DFT-LDA run on hexagonal CrNbSe₄ [#187] (remark: doubtful) finished: lowest optical phonon frequency at Γ (imaginary shown as negative) = 31.70 cm⁻¹
PBE+D3 run on trigonal Al₃As₂Sb [#156], +0.75% uniaxial strain along [0001] finished: calculated smallest direct gap = 0.688 eV
SevenNet-0 (machine-learned potential) run on hexagonal TaCrN₂ [#174] finished: elastic tensor component C44 = 59.40 GPa
rev-vdW-DF2 run on BN [P-6m2], +3% biaxial strain in the (0001) plane, other dimensions held (remark: without LO-TO splitting) finished: maximum zone-center phonon frequency (no LO-TO splitting) = 1187 cm⁻¹; vs experiment: unstrained BN (hexagonal, AA' stacking, P63/mmc): highest zone-centre phonon = 1366 cm⁻¹ (Raman spectroscopy)